Calculated properties

formula, symmetry, case, method, remark, result, measured
BaTaO3, Pm-3m, -, DFT-r2SCAN, -, mass density 8.88 g cm⁻³; ΔE vs. competing phases 40 meV atom⁻¹; cohesion energy 6.85 eV atom⁻¹; electronic DOS g(E_F) 0.23 per eV per atom, -
FeOCl·H2O, P-1, -, r²SCAN+rVV10, -, highest magnetic moment on any atom 3.80 μB; volume magnetization μ_0M 0.00 T; energy of the lowest non-ferromagnetic order relative to the ferromagnetic state -64 meV per magnetic atom, -
LuCoB₂, #62, -, DFT-r2SCAN, -, net magnetic moment μ 0.00 Bohr magnetons per atom, -
CuInTe2, I-42d, (101) surface, DFT-r2SCAN, -, surface energy 0.40 J m-2, -
Tl₃WO₃F₃, #7, -, r²SCAN+rVV10, -, K_0 42 GPa, -
SnVF₈, #12, -, r²SCAN+rVV10, -, mass density 4.38 g cm⁻³; ΔE vs. competing phases 16 meV atom⁻¹; cohesion energy 4.44 eV atom⁻¹, -
K₂Mn₂(SeO₃)₃, #160, -, r²SCAN+U, -, E_form -1.55 eV atom⁻¹, -
CaCoAs, #62, -, DFT-r2SCAN, -, E_form -0.69 eV atom⁻¹, -
Ba3Zn2S5, P21/m, -, DFT-r2SCAN, -, mass density 4.43 g cm⁻³; ΔE vs. competing phases 39 meV atom⁻¹; cohesion energy 4.20 eV atom⁻¹, -
CsLiMoO4, F-43m, -, r²SCAN+rVV10, -, volume 21.9 Å³ per atom, -
Ca₃Co₅O₁₀, #8, -, r²SCAN+U, the magnetic order is undecided, net magnetic moment μ 0.06 Bohr magnetons per atom, -
KCO₂F, #110, -, DFT-HSE06, -, "theoretical smallest direct band-gap energy E_g,dir 7.68 eV", -
SrCuIO₆, #146, -, r²SCAN+rVV10, -, volume 14.0 Å³ per atom, -
γ-MnSe, -, -, DFT-r2SCAN, -, mass density 4.44 g cm⁻³; ΔE vs. competing phases -201 meV atom⁻¹; cohesion energy 3.82 eV atom⁻¹, "MnSe (Fm-3m): density = 5.59 g/cm³, cohesive energy = 680 kJ/mol (heats of formation)"
Na₅Hg₃, #12, -, DFT-PBE, -, volume 29.1 Å³ per atom, -
CsCoWCl₆, #51, -, r²SCAN+U+rVV10, -, mass density 3.69 g cm⁻³; ΔE vs. competing phases 69 meV atom⁻¹, -
NbTc2Si, Fm-3m, -, the RPA on formation and cohesion (on PBEsol's orbitals), -, random-phase-approximation (RPA) formation energy -0.44 eV atom⁻¹, -
V3Cr4Si2B10, Cmmm, -, DFT-PBE, -, net magnetic moment μ 0.00 Bohr magnetons per atom, -
Cs₃CoCl₅, #140, -, r²SCAN+U, -, volume 34.7 Å³ per atom, "volume = 33.17 Å³/atom (10 K, diffraction)"
ScHf₄N₅, #87, -, DFT-r2SCAN, -, volume 11.5 Å³ per atom, -
Li₂W₂CN₂, #194, -, DFT-r2SCAN, -, net magnetic moment μ 0.00 Bohr magnetons per atom, -
Sr₃CaSiI₄, #12, -, r²SCAN+rVV10, -, mass density 3.89 g cm⁻³; ΔE vs. competing phases 51 meV atom⁻¹; cohesion energy 3.52 eV atom⁻¹, -
NbOF₃, #5, -, r²SCAN+rVV10, -, inter-chain binding energy per unit length 189 meV/Å; chain binding energy excluding the van der Waals correction 69 meV/Å, -
Sc2MgAu4Ga2, Amm2, -, DFT-r2SCAN, -, E_form -0.67 eV atom⁻¹, -
EuPt₄Cu, #187, -, DFT-r2SCAN, the magnetic order is undecided, net magnetic moment μ 1.10 Bohr magnetons per atom, -
Co₂InSe₄, #31, -, DFT-r2SCAN, -, degree of spin polarisation of a current flowing in the best direction 0.0 %; maximal altermagnetic spin-splitting energy 0.00 eV; average altermagnetic (AM) splitting of opposite-spin bands 0.000 eV; altermagnetic (AM) stabilisation energy ΔE = min(E_non-AM) − min(E_AM) -8.6 meV per magnetic atom, -
Li₂Ni₃P₃, #129, -, DFT-r2SCAN, -, theoretical electronic band gap 0.00 eV, -
InSe, #122, -, DFT-HSE06, -, "theoretical smallest direct band-gap energy E_g,dir 1.92 eV", "InSe (rhombohedral, R3m): smallest direct gap = 1.35 eV"
Sr₃V₂H₂O₅, #71, -, "r²SCAN linear response, Monte Carlo", -, antiferromagnetic ordering temperature T_N from linear-response exchange parameters 233 K, -
Tm₃Cu₄Ge₄, #71, -, DFT-PBE, 4f moments left out, net magnetic moment μ 0.00 Bohr magnetons per atom, -
KB₂O₃F, #150, -, DFT-r2SCAN, -, K_0 53 GPa, -
K₄TiMn₂Sb₄, #121, -, r²SCAN+rVV10, -, volume 32.1 Å³ per atom, -